Ag1 Cu3 O4 [Pmmm] by OFR2 → volume per atom 11.5 Å3/atom
Ca2 Cl3 Cs2 F1 H2 [Fmmm] by MS0 → volume per atom 25.9 Å3/atom
Sn1 Ti1 Zr1 [I4/mmm] by DFT (PBEsol) → volume per atom 20.3 Å3/atom
Mo1 Se8 W2 Zr1 [Pmm2] by GFN1-xTB (tight binding) (remark: doubtful: it relaxed to a cell whose proportions differ from the given one's by over 8%) → volume per atom 20.3 Å3/atom
Ge1 Hg3 Ni4 [Fmmm] by PET-OMat-S (machine-learned potential) → volume per atom 15.0 Å3/atom
Zr6N6Te2S [P-31m] by PET-OMAD-S (machine-learned potential) → volume per atom 15.7 Å3/atom
PbGaF5 [C2/c] by SevenNet-0 (machine-learned potential) → volume per atom 16.6 Å3/atom
Sn2SiN4 [Imma] by DFT (PBEsol) → volume per atom 11.5 Å3/atom
Cd1 Hg1 Mg2 Se4 [I-4] by r2SCAN meta-GGA → volume per atom 27.6 Å3/atom
Ag1 Al2 Cu1 S3 Te1 [P1] by r2SCAN meta-GGA → volume per atom 21.7 Å3/atom
Cs4 Pd2 Se1 Te3 [Pm] by DFT (PBEsol) → volume per atom 35.2 Å3/atom
Ga2Al3N5 [I4/mmm] by HSE06 hybrid DFT → volume per atom 8.7 Å3/atom
Hf2 Mg1 S4 [C2/m] by PET-OMat-S (machine-learned potential) → volume per atom 19.8 Å3/atom
Fe1 Li1 O6 Sn2 [C2/c] by DFT (PBEsol) (remark: not the ground state) → volume per atom 12.1 Å3/atom
Ag3Cu4 [R-3m] by MACE-MPA-0 (machine-learned potential) → volume per atom 14.8 Å3/atom
Cd1 Se2 Te1 Zn2 [P3m1] by Stillinger-Weber (force field) → volume per atom 26.2 Å3/atom
Pb1 Se4 Sn3 [Cmmm] by PET-OMAD-S (machine-learned potential) → volume per atom 26.8 Å3/atom
AgInTe$_{2}$ (silver indium ditelluride) [Pna2$_{1}$] by HSE06 hybrid DFT → volume per atom 34.2 Å3/atom; vs lab value: AgInTe2 (I-42d): volume 33.02 Å³/atom (diffraction)
Ag2 Ga2 S1 Se3 [P1] by DFT (PBEsol) → volume per atom 23.2 Å3/atom
Mn6 Mo2 Si3 W1 [C2/m] by DFT (PBEsol) → volume per atom 11.8 Å3/atom
Al4 Ga1 In3 N6 P2 [Cm] by DFT (PBEsol) → volume per atom 14.4 Å3/atom
B8 La1 [P6/mmm] by HSE06 hybrid DFT → volume per atom 15.4 Å3/atom
CsLuTe2 [R-3m] by PET-OMAD-S (machine-learned potential) → volume per atom 37.0 Å3/atom
La1 Pb2 Ru2 Si2 Y1 [P-1] by r2SCAN+rVV10 → volume per atom 21.4 Å3/atom
Al8 Ca3 Cu2 Pt2 Sr1 [Cm] by PET-OMat-S (machine-learned potential) → volume per atom 20.3 Å3/atom
chalcopyrite zinc silicon diphosphide [I-42d] by r2SCAN meta-GGA → volume per atom 18.9 Å3/atom
Sc2AgGa2 [P4/mbm] by MACE-MPA-0 (machine-learned potential) → volume per atom 19.4 Å3/atom
Co1 Cu1 Ni1 [P4mm] by EAM (force field) → volume per atom 11.3 Å3/atom
BaCuGa2 [Cmcm] by r2SCAN meta-GGA → volume per atom 22.8 Å3/atom
TiBr$_{2}$ (titanium(II) bromide) [C2/m] by rVV10 → volume per atom 24.0 Å3/atom
Nb3VRh4In2 [Amm2] by HISS → volume per atom 16.1 Å3/atom
Co1 Ni1 Te2 Y6 [Pm] by DFT (PBEsol) → volume per atom 24.9 Å3/atom